DFT results

Task: estimate the G₀W₀@r2SCAN result for O<sub>8</sub>SiZr<sub>3</sub> (I-42m).
Answer: calculated G₀W₀ gap 6.15 eV

Task: estimate the G₀W₀@r2SCAN result for S<sub>2</sub>SmTl (R-3m) (remark: 4f levels left out).
Answer: calculated G₀W₀ gap 2.75 eV

Task: estimate the G₀W₀@r2SCAN result for Al<sub>2</sub>O<sub>4</sub>Ra (P6<sub>3</sub>22).
Answer: calculated G₀W₀ gap 6.49 eV

Task: estimate the G₀W₀@r2SCAN result for Bi<sub>2</sub>ClO<sub>4</sub>Pr (P4/mmm) (remark: 4f levels left out).
Answer: calculated G₀W₀ gap 2.59 eV

Q: What does G₀W₀@r2SCAN give for Sr3GaN3 (P63/m)?
A: The calculated G₀W₀ gap is 1.43 eV.

Q: What does G₀W₀@r2SCAN give for MgZn2Se3 (Cc)?
A: The calculated G₀W₀ gap is 3.32 eV.

Q: What does G₀W₀@r2SCAN give for Na<sub>2</sub>O<sub>10</sub>Te<sub>2</sub>U (C2/m)?
A: The calculated G₀W₀ gap is 4.57 eV.

Task: estimate the G₀W₀@r2SCAN result for BiS2 (C2/m).
Answer: calculated G₀W₀ gap 1.72 eV
Experimentally, it has a band gap of 1.1 eV (monoclinic high-pressure phase, powder, UV-Vis-NIR spectroscopy).

Task: estimate the G₀W₀@r2SCAN result for Ga<sub>2</sub>HgSe<sub>2</sub> (R-3m).
Answer: calculated G₀W₀ gap 2.09 eV

Task: estimate the G₀W₀@r2SCAN result for SbSe<sub>2</sub>Te (P1).
Answer: calculated G₀W₀ gap 0.65 eV

Q: What does G₀W₀@r2SCAN give for CdAlBiTe (R3m)?
A: The calculated G₀W₀ gap is 0.79 eV.

Task: estimate the G₀W₀@r2SCAN result for Ga<sub>2</sub>HgS<sub>2</sub> (R-3m).
Answer: calculated G₀W₀ gap 2.45 eV